Calculated properties

Crystal; Space group; System; Theory; Remark; Result; measured
AlInGa4P4Sb2; C2, monoclinic; -; DFT-HSE06; -; computed band gap E_g 1.21 eV; -
Cu2GeS3; Imm2; -2.25% uniaxial strain along [010], other dimensions held; DFT-r2SCAN; -; lowest optical phonon frequency at Γ (imaginary shown as negative) 67.10 cm⁻¹; -
ordered W1.5Mo0.5Ru; Cmmm, orthorhombic; keeping the Nb3MoRu2 lattice; revTPSS; -; computed band gap E_g 0.00 eV; -
CsCaScF6; P-6; -; DFT (LDA); -; volume 12.9 A^3/atom; -
1T-VSe2; -; (0001)-plane biaxial strain: +1.6%; DFT (LDA); -; lowest optical phonon frequency at Γ (imaginary shown as negative) 152.0 cm⁻¹; -
LaH2Br; R-3m, rhombohedral; -; rev-vdW-DF2; -; volume 18.5 A^3/atom; -
BaY; P-3m1, trigonal; -; DFT-PBEsol; -; "density of states within about 0.2 eV of the Fermi energy 1.458 states/eV per atom; ħω_p (directional average) 2.486 eV; ħω_p,ab 2.517 eV; intraband plasma frequency ω_p (E ∥ c) 2.422 eV; direction-averaged ρλ 21.65 10⁻¹⁶ Ω m²; ρλ figure of merit for basal-plane transport 22.03 10⁻¹⁶ Ω m²"; -
HfNb2O7; Pa-3, cubic; at p = 2 GPa; DFT-r2SCAN; -; volume 18.5 A^3/atom; -
ScGaAlN3; Imm2, orthorhombic; uniaxially strained by +0.75% along [010]; revPBE0; -; computed E_g^dir 4.145 eV; -
AgCuIn2; I4/mmm, tetragonal; -; DFT-HSE06; -; "density of states within about 0.2 eV of the Fermi energy 0.272 states/eV per atom; mean Fermi speed 12.70 10⁵ m/s"; -
WMo2Si6; C222, orthorhombic; -; DFT-r2SCAN; -; "lattice parameter along the a axis 4.587 Å; length of lattice vector b 7.940 Å; c-axis lattice parameter 6.589 Å; D_calc 7.532 g cm⁻³; ⟨d_NN⟩ 2.556 Å"; -
Bi3S3O2; I4/mmm; -1.5% uniaxial strain along [100]; r2SCAN+D3(BJ)-ATM; -; volume 20.5 A^3/atom; unstrained Bi3S3O2 (I4/mmm): volume 20.31 Å³/atom (diffraction)
IrSbP; P21/c; -; DFT-PBEsol; doubtful; "⟨ε_∞⟩ 19.30; zero-frequency electronic refractive index (directional average) 4.393"; -
Cr3Si-type Ta3Pt; -; -; DFT-r2SCAN; -; "D_calc 17.80 g cm⁻³; ⟨d_NN⟩ 2.658 Å; lattice parameter along the a axis 5.164 Å; mean bond length between the Pt site and its 12 nearest neighbours 2.887 Å"; -
K4ZnP2; R-3m, rhombohedral; -; DFT-PBEsol; -; volume 32.8 A^3/atom; volume 34.53 Å³/atom (diffraction)
ZnY2GeO6; R-3, rhombohedral; -; r2SCAN+rVV10; -; volume 11.0 A^3/atom; -